{"formula": "Cu2BeSiTe4", "sg": "I-4", "xc": "HSEsol", "computed least direct gap [eV]": 1.78, "density [g/cm³]": 5.74}
{"formula": "C2H6ON2", "sg": "P21/c", "xc": "HSE06", "computed least direct gap [eV]": 6.76}
{"formula": "GeVO4", "sg": "Cmmm", "xc": "r²SCAN", "computed least direct gap [eV]": 0.80}
{"formula": "LiCu3Zr2O6", "sg": "C2/m", "xc": "HSE06", "computed least direct gap [eV]": 3.60, "computed band gap with spin-orbit coupling [eV]": 3.48}
{"formula": "Lu2Mg2O5", "sg": "Cmcm", "xc": "HSE06", "computed least direct gap [eV]": 5.65}
{"formula": "Sr3Lu2Si3O12", "sg": "Ia-3d", "xc": "HSE06", "computed least direct gap [eV]": 5.21}
{"formula": "RuTeS", "sg": "P213", "xc": "HSE06", "computed least direct gap [eV]": 1.68}
{"formula": "roquesite (copper indium sulfide)", "xc": "HSE06", "computed least direct gap [eV]": 1.22, "experimental value": "band gap = 1.5 eV (optical absorption and thermoreflectance)"}
{"formula": "BaMg2Ga2N4", "sg": "P4/m", "xc": "r²SCAN", "computed least direct gap [eV]": 2.15}
{"formula": "LiScRuTe", "sg": "F-43m", "xc": "HSE06", "computed least direct gap [eV]": 0.80, "computed band gap with spin-orbit coupling [eV]": 0.66}
{"formula": "LaMg2TaN4", "sg": "I-42m", "xc": "r²SCAN", "computed least direct gap [eV]": 3.38, "computed band gap with spin-orbit coupling [eV]": 2.96}
{"formula": "AcAlO3", "sg": "Pm-3m", "xc": "HSE06", "computed least direct gap [eV]": 5.59}
{"formula": "Al3CrVSiO12", "sg": "P-1", "xc": "HSE06", "computed least direct gap [eV]": 2.63}
{"formula": "CsCuHfSe3", "sg": "P21/m", "xc": "HSE06", "computed least direct gap [eV]": 1.17, "computed band gap with spin-orbit coupling [eV]": 1.10, "experimental value": "CsCuHfSe3 (Cmcm): band gap = 1.2 eV (powder, diffuse reflectance)"}
{"formula": "Rb2PdS", "sg": "Cmcm", "xc": "HSE06", "computed least direct gap [eV]": 1.38, "computed band gap with spin-orbit coupling [eV]": 1.36, "density [g/cm³]": 4.54, "energy above competing phases [meV/atom]": -3}
{"formula": "stannite Cu2ZnSiTe4", "sg": "I-42m", "xc": "HSE06", "computed least direct gap [eV]": 1.11, "computed band gap with spin-orbit coupling [eV]": 0.80, "experimental value": "band gap = 1.47 eV (stannite, 300 K, direct)"}
{"formula": "Al4Sb2Te2Se", "sg": "Cm", "xc": "HSE06", "computed least direct gap [eV]": 2.22, "computed band gap with spin-orbit coupling [eV]": 2.01}
{"formula": "Cu3AlSiSe5", "sg": "Cc", "xc": "HSE06", "computed least direct gap [eV]": 1.17, "density [g/cm³]": 4.96}
{"formula": "Bi3InS6", "sg": "Ia-3", "xc": "HSE06", "computed least direct gap [eV]": 2.05}
{"formula": "Li12Nb4O15(O2)", "sg": "Cm", "xc": "HSE06", "computed least direct gap [eV]": 5.25, "computed band gap with spin-orbit coupling [eV]": 5.20, "density [g/cm³]": 3.94, "energy above competing phases [meV/atom]": 45}
{"formula": "KTaWO6", "sg": "Cc", "xc": "HSE06", "computed least direct gap [eV]": 3.75, "computed band gap with spin-orbit coupling [eV]": 3.67, "density [g/cm³]": 6.30, "energy above competing phases [meV/atom]": 51}
{"formula": "Ru2TaIn", "sg": "Fm-3m", "xc": "r²SCANh", "computed least direct gap [eV]": 0.41, "density [g/cm³]": 13.15, "energy above competing phases [meV/atom]": -117}
{"formula": "Li2Ba2AsP", "sg": "Pmmn", "xc": "HSE06", "computed least direct gap [eV]": 1.61, "computed band gap with spin-orbit coupling [eV]": 1.54, "density [g/cm³]": 4.16, "energy above competing phases [meV/atom]": 2}
{"formula": "Na5In2Ga3O10", "sg": "C2/m", "xc": "HSE06", "computed least direct gap [eV]": 4.38, "computed band gap with spin-orbit coupling [eV]": 4.29}